At the PET-OMat-S (machine-learned potential) level, Zr3MoAl2N2 in P3m1 shows an elastic constant C44 of 104.9 GPa, a Poisson's ratio (Hill average) of 0.245, a longitudinal speed of sound in a polycrystal of 6.495 km/s, a transverse speed of sound in a polycrystal of 3.774 km/s and an elastic Debye temperature of 497.5 K.

At the MACE-MPA-0 (machine-learned potential) level, KNa2LaI6 in R3 shows an elastic constant C44 of 4.98 GPa, a Poisson's ratio (Hill average) of 0.334, a longitudinal speed of sound in a polycrystal of 2.218 km/s, a transverse speed of sound in a polycrystal of 1.107 km/s and an elastic Debye temperature of 104.0 K.

At the PET-OMat-S (machine-learned potential) level, La2Cu3Ga6 in P-62m shows an elastic constant C44 of 32.29 GPa, a Poisson's ratio (Hill average) of 0.301, a longitudinal speed of sound in a polycrystal of 4.089 km/s, a transverse speed of sound in a polycrystal of 2.181 km/s and an elastic Debye temperature of 270.3 K.

According to SOGGA, HfZrSiGeO8 in I-4m2 has an elastic constant C44 of 94.72 GPa, a highest zone-centre vibration of the computed cell of 972.4 cm⁻¹, an energy of mixing from Hf2SiGeO8 and Zr2SiGeO8 in the I-4m2 structure of 0.182 meV/atom, a Poisson's ratio (Hill average) of 0.309, a longitudinal speed of sound in a polycrystal of 7.512 km/s and a transverse speed of sound in a polycrystal of 3.947 km/s.

At the PET-OMat-S (machine-learned potential) level, HfMoSb in I4/mmm shows an elastic constant C44 of 21.76 GPa and a Poisson's ratio (Hill average) of 0.327.

According to SevenNet-l3i5 (machine-learned potential), LuGaB2O6 in R-3 has an elastic constant C44 of 70.88 GPa and a Poisson's ratio (Hill average) of 0.294.

According to PET-OMat-S (machine-learned potential), V3Mo5N8 in P-6m2 has an elastic constant C44 of 221.2 GPa and a Poisson's ratio (Hill average) of 0.241.

At the LDA level, chalcopyrite-type zinc germanium phosphide shows an elastic constant C44 of 71.06 GPa, a Poisson's ratio (Hill average) of 0.241, a longitudinal speed of sound in a polycrystal of 6.131 km/s, a transverse speed of sound in a polycrystal of 3.580 km/s and an elastic Debye temperature of 441.6 K. Measurements on ZnGeP2 (I-42d) find a Debye temperature of 420 K (chalcopyrite).

At the SevenNet-l3i5 (machine-learned potential) level, RuRh2Ga3 in P-3m1 shows an elastic constant C44 of 27.96 GPa and a Poisson's ratio (Hill average) of 0.420.

At the PET-OMAD-S (machine-learned potential) level, Zr2NbCN2 in I4/mmm shows an elastic constant C44 of 119.1 GPa, a Poisson's ratio (Hill average) of 0.227, a longitudinal speed of sound in a polycrystal of 7.639 km/s, a transverse speed of sound in a polycrystal of 4.538 km/s and an elastic Debye temperature of 661.2 K.

At the MACE-MPA-0 (machine-learned potential) level, ZrAuCu in P-6m2 shows an elastic constant C44 of 32.78 GPa, a Poisson's ratio (Hill average) of 0.349, a longitudinal speed of sound in a polycrystal of 4.177 km/s, a transverse speed of sound in a polycrystal of 2.010 km/s and an elastic Debye temperature of 259.8 K.

At the SevenNet-l3i5 (machine-learned potential) level, YPt2GaGe in P4/nmm (remark: doubtful: it relaxed to a cell whose proportions differ from the given one's by over 8%) shows an elastic constant C44 of 26.88 GPa, a Poisson's ratio (Hill average) of 0.417, a longitudinal speed of sound in a polycrystal of 3.707 km/s, a transverse speed of sound in a polycrystal of 1.396 km/s and an elastic Debye temperature of 177.9 K.

At the PET-OMat-S (machine-learned potential) level, Fe3Pt2Pd in P4/mmm shows an elastic constant C44 of 172.2 GPa, a Poisson's ratio (Hill average) of 0.101, a longitudinal speed of sound in a polycrystal of 4.586 km/s, a transverse speed of sound in a polycrystal of 3.054 km/s and an elastic Debye temperature of 422.1 K.

According to PET-OMat-S (machine-learned potential), Sc3Zr3MnSb2 in P-62m has an elastic constant C44 of 53.43 GPa and a Poisson's ratio (Hill average) of 0.306.

At the SevenNet-0 (machine-learned potential) level, Fe6Co4PdNi in P4mm (remark: doubtful: it relaxed to a cell whose proportions differ from the given one's by over 8%) shows an elastic constant C44 of 74.41 GPa and a Poisson's ratio (Hill average) of 0.326.

According to GGA-PBEsol, MnNi3Zn2 in P-3m1 has an elastic constant C44 of 34.80 GPa and a largest spin moment on one atom of 3.262 μB.

At the SevenNet-l3i5 (machine-learned potential) level, EuCo2Si2 in I4/mmm shows an elastic constant C44 of 67.85 GPa, a Poisson's ratio (Hill average) of 0.288, a longitudinal speed of sound in a polycrystal of 5.299 km/s, a transverse speed of sound in a polycrystal of 2.893 km/s and an elastic Debye temperature of 385.7 K. In the lab, it shows a Debye temperature of 332 K (single crystal, calorimetric, low-temperature specific heat).

According to PET-OMAD-S (machine-learned potential), YSc2In2N5 in I4/mmm has an elastic constant C44 of 107.0 GPa, a Poisson's ratio (Hill average) of 0.234, a longitudinal speed of sound in a polycrystal of 7.152 km/s, a transverse speed of sound in a polycrystal of 4.215 km/s and an elastic Debye temperature of 600.4 K.

According to PET-OMAD-S (machine-learned potential), PtCu4 in I4/m has an elastic constant C44 of 72.15 GPa, a Poisson's ratio (Hill average) of 0.377, a longitudinal speed of sound in a polycrystal of 4.390 km/s, a transverse speed of sound in a polycrystal of 1.948 km/s and an elastic Debye temperature of 284.6 K.

At the PET-OMat-S (machine-learned potential) level, Mo3Ge2Si4 in I4/mmm shows an elastic constant C44 of 153.8 GPa and a Poisson's ratio (Hill average) of 0.184.

At the PET-OMat-S (machine-learned potential) level, MoRu2Al in P4/mmm shows an elastic constant C44 of 148.9 GPa, a Poisson's ratio (Hill average) of 0.294, a longitudinal speed of sound in a polycrystal of 6.404 km/s, a transverse speed of sound in a polycrystal of 3.456 km/s and an elastic Debye temperature of 474.9 K.

At the MACE-MPA-0 (machine-learned potential) level, Sr2AlO4 in I4/mmm shows an elastic constant C44 of 50.97 GPa, a Poisson's ratio (Hill average) of 0.280, a longitudinal speed of sound in a polycrystal of 6.010 km/s, a transverse speed of sound in a polycrystal of 3.322 km/s and an elastic Debye temperature of 464.2 K.

According to GGA-PBEsol, CsLiTeCl6 in P312 has an elastic constant C44 of 6.68 GPa, a Poisson's ratio (Hill average) of 0.327, a longitudinal speed of sound in a polycrystal of 2.787 km/s, a transverse speed of sound in a polycrystal of 1.412 km/s and an elastic Debye temperature of 148.3 K.

According to SevenNet-0 (machine-learned potential), HfPd3Al2 in P-3m1 has an elastic constant C44 of 21.93 GPa, a Poisson's ratio (Hill average) of 0.433, a longitudinal speed of sound in a polycrystal of 4.492 km/s, a transverse speed of sound in a polycrystal of 1.541 km/s and an elastic Debye temperature of 206.9 K.